Computed values

With PBE+D3(BJ), we obtain for wurtzite gallium antimonide (P6$_3$mc) (remark: doubtful: the gap is so narrow that the bands may be crossed or inverted) a calculated E$_g$ (direct) of 0.046 eV. Experiment gives GaSb (P63mc) a band gap of 0.84 eV (nanostructure, monochromated valence EELS onset). With PBEsol, we obtain for O2-lithium cobaltate (remark: doubtful) an ε$_s$ of 15.7. Calculations on Mg$_3$Na$_2$P$_2$S (P4/mmm) (-2.4% biaxial strain in (001), no Poisson relaxation) with PBEsol yield a calculated energy band gap of 0.00 eV. With LDA, we obtain for α-Sn (Fd-3m) (remark: without LO-TO splitting) a top zone-centre optical mode of 187 1/cm. Experimentally, Sn (alpha (diamond cubic), Fd-3m) has a highest zone-centre phonon of 196.7 cm⁻¹ (film, 300 K, Raman mapping). Calculations on 6R-lead diiodide (R-3m) with rev-vdW-DF2 (remark: doubtful) yield a harmonic average of the effective mass of holes over crystal directions of 0.824 m_e. With PBEsol, we obtain for B$_2$Ba$_2$HgO$_6$ (R-3m) an effective mass of electrons of 0.38 m_e. With PBE, we obtain for AsInNSb (P3m1) (remark: without LO-TO splitting) a top zone-centre optical mode of 430 1/cm. With r2SCAN, we obtain for AgGaOTe (R3m) a density of states within about 0.2 eV of the Fermi energy of 0.293 states/eV per atom. Calculations on LaMnO$_8$W$_2$ (P-1) with r2SCAN yield a calculated k-mesh bandgap (can be wider than the actual bandgap, values under 0.1 eV given as 0) of 0.76 eV. Calculations on an isolated sheet of Se$_4$SnZr (in-plane strain: +0.75%, biaxial) with r2SCAN yield a ⟨d$_{NN}$⟩ of 2.701 Å, an out-of-plane distance between the outermost atoms of 3.119 Å, a minimum first-shell coordination distance d$_{min}$ of Zr of 2.698 Å and a distance from Zr to its farthest first-shell neighbor of 2.759 Å. Calculations on AlGa$_3$N$_4$ (Pm) (under 15 GPa) with PBEsol yield a V/N of 10.4 Å^3/atom. With PBEsol, we obtain for Mg$_{10}$PbZn (P-62m) (biaxial ε$_∥$ = -0.75%, (0001) plane) a strain component in the direction normal to (0001) of 0.619 %. Calculations on Ca$_2$InNiO$_5$ (Ima2) with PBE+U yield a V/N of 13.1 Å^3/atom. Calculations on AgLiNbO$_6$Ta (R3) (uniaxial strain ε = +2% along [1-100]) with r2SCAN (remark: doubtful) yield an effective mass of electrons of 1.14 m_e. With rigid-ion Morse (force field), we obtain for BaSr2Sn3O9 (P4/mmm) (+1.6% biaxial strain in the (001) plane) a V/N of 14.0 Å^3/atom. Calculations on MgZn4S5 (R3m) (+2% biaxial strain in the (0001) plane) with PBE yield an effective mass of electrons of 0.18 m_e. With PBE, we obtain for F$_7$K$_2$Mn$_2$Rb (I4/mmm) (+1.5% biaxial strain in (001), no Poisson relaxation) (remark: not the ground state) a maximum site-projected spin moment of 4.147 μ_B, an energy difference ΔE with respect to the unstrained lattice of 2.388 meV/atom and a mean in-plane stress σ$_∥$ (positive = tensile) of 1.476 GPa. Calculations on Bi$_3$BrSe$_4$ (C2/m) (uniaxially strained by +1.6% along [010], zero transverse strain) with SevenNet-l3i5+D3(BJ) (machine-learned potential) yield an energy difference ΔE with respect to the unstrained lattice of 1.458 meV/atom and a uniaxial stress (tension positive) of 1.016 GPa. With PBE, we obtain for B1 scandium mononitride (using the HfN cell parameters) (remark: without LO-TO splitting) a top zone-centre optical mode of 262 1/cm. As measured, ScN (Fm-3m) has a highest zone-centre phonon of 340.7 cm⁻¹ (film, spectroscopic ellipsometry). With MACE-MPA-0 (machine-learned potential), we obtain for AgSe$_2$Tl (P3m1) a V/N of 30.3 Å^3/atom. When AgSe2Tl (P-31m) is measured, the volume is 28.01 Å³/atom (diffraction). Calculations on CrFe2As6 (P2/m) with PBE yield a lattice constant a of 5.388 Å, a b of 2.898 Å, a c-axis lattice parameter of 18.35 Å and a conventional-cell β of 90.10 deg. Calculations on AlGa$_2$InSb$_4$ (Pmm2) (uniaxially strained by -1.5% along [100], zero transverse strain) with mBJ yield a calculated energy band gap of 0.88 eV. With PW91, we obtain for CaCu5-type LaNi5 (P6/mmm) (+1.6% biaxial strain in the (0001) plane, other dimensions held) a net magnetic moment μ of 0.24 μ_B/atom. With PBEsol, we obtain for MgNb$_3$ (Pm-3m) an E$_{form}$ of 0.29 eV atom⁻¹.